compound  space group  case  functional  remark  result  expt.
C6F8O4  P-1  +1.5% uniaxial strain along [100]  HSE06+D3  -  computed smallest direct gap 4.576 eV  -
Pt2Pd3Cu  P4/mmm  +1.6% uniaxial strain along [100]  r²SCAN+D3(BJ)-ATM  -  density of states within about 0.2 eV of the Fermi level 1.399 states/eV per atom; energy relative to the unstrained cell 1.752 meV/atom; uniaxial stress, positive in tension 2.409 GPa  -
Co8Ni  #139  -  r²SCAN+rVV10  -  net moment 1.72 μB per atom  -
Ti3Co7  #12  at 10 GPa  LDA (VWN)  -  density of states within about 0.2 eV of the Fermi level 1.073 states/eV per atom  -
TaMoTe4  #38  -  r²SCAN+rVV10  -  density 8.168 g/cm³; mean distance to the nearest neighbour 2.742 Å; lattice constant a 3.649 Å; lattice constant b 14.02 Å; lattice constant c 6.257 Å; mean distance from the Ta site to its 6 nearest neighbours 2.783 Å  -
Sr2LaFe3O9  #164  +1% (0001) biaxial strain  r²SCAN  -  lattice constant a 5.504 Å; lattice constant c 6.633 Å; density 5.972 g/cm³; mean distance to the nearest neighbour 2.090 Å; shortest distance from Fe to its first shell of neighbours 1.930 Å; longest distance from Fe to its first shell of neighbours 1.941 Å  -
C4H8N10O8  P-1  +0.8% biaxial strain in the (010) plane  rVV10  doubtful  mean electron mass 4.46 electron masses  -
SiC  #156  -  revTPSS  -  hole mass (harmonic mean over directions) 0.563 m_e  SiC (phase not stated): hole mass 1 m_e (mean value)
LuCuO2  #166  -2.4% uniaxial deformation along [1-100]  PBEsol  -  energy relative to the unstrained cell 4.430 meV/atom; uniaxial stress, positive in tension -3.725 GPa  -
CdI2-type SiS2  P-3m1  -  r²SCAN+D3(BJ)  -  mean electron mass 0.38 electron masses  -
SO2  #41  at 2 GPa  HSE06+D3  -  lattice constant a 5.804 Å; lattice constant b 5.673 Å; lattice constant c 5.843 Å; density 2.212 g/cm³; mean distance to the nearest neighbour 1.423 Å; shortest distance from S to its first shell of neighbours 1.423 Å  SO2 (Aea2): a = 6.07, b = 5.94, c = 6.14 Å (143 K, diffraction, on the paper's own axes); SO2 (phase not stated) at ambient pressure: density 1.9 g/cm³
TiTaCo  Fmmm  +3% biaxial strain in the (010) plane  r²SCAN  -  lattice constant a 5.189 Å; lattice constant b 8.106 Å; lattice constant c 8.726 Å; density 10.41 g/cm³; mean distance to the nearest neighbour 2.556 Å; shortest distance from Co to its first shell of neighbours 2.522 Å  -
Ba5Mn5O13  #83  lattice fixed to that of Sr5Mn5O13  r²SCAN  -  net moment 0.83 μB per atom  -
CaMnO3  #63  -  PBEsol+DMFT  -  computed band gap 1.51 eV  CaMnO3 (Pnma): band gap 1.55 eV (onset of optical conductivity)
SbNO  #24  -  PBEsol  -  mean electron mass 0.44 electron masses  -
Pd4Cd3Al  #139  -  MACE-MPA-0 (machine-learned potential)  -  elastic constant C44 60.53 GPa; Poisson's ratio (Hill average) 0.363; longitudinal speed of sound in a polycrystal 3.984 km/s; transverse speed of sound in a polycrystal 1.845 km/s; elastic Debye temperature 241.4 K  -
NaF5  #141  -  PBEsol  -  onset of strong absorption (10 per μm) 1.166 eV; reflectance at 589 nm 65.56 %; refractive index at 589 nm 1.221; extinction coefficient at 589 nm 3.042; refractive index at 193 nm 0.918; extinction coefficient at 193 nm 0.005  -
NbMoSnC  #164  -  PBEsol  -  elastic constant C33 299.1 GPa; elastic constant C44 87.61 GPa; Poisson's ratio (Hill average) 0.315; longitudinal speed of sound in a polycrystal 5.765 km/s; transverse speed of sound in a polycrystal 2.996 km/s; elastic Debye temperature 404.9 K  -
In4Al3N2As5  #160  -  PBEsol  -  energy of formation -0.13 eV per atom  -
LaMnSbO6  #149  at 9 GPa  HISS  -  largest spin moment on one atom 2.752 μB  -
Ta11Cr  #65  +1.6% (001) biaxial strain  PBEsol  -  density of states within about 0.4 eV of the Fermi level 1.259 states/eV per atom; energy relative to the unstrained cell 6.867 meV/atom; mean in-plane stress, positive in tension 3.812 GPa  -
Cu2InAlS2Se2  #1  at 1.5 GPa  r²SCAN  -  volume 20.9 Å³ per atom  -
Rh2NiAl4  R-3m  -  SevenNet-l3i5 (machine-learned potential)  -  volume 14.5 Å³ per atom  -
Pt5Li  #123  -  PBEsol  -  bulk modulus 141 GPa  -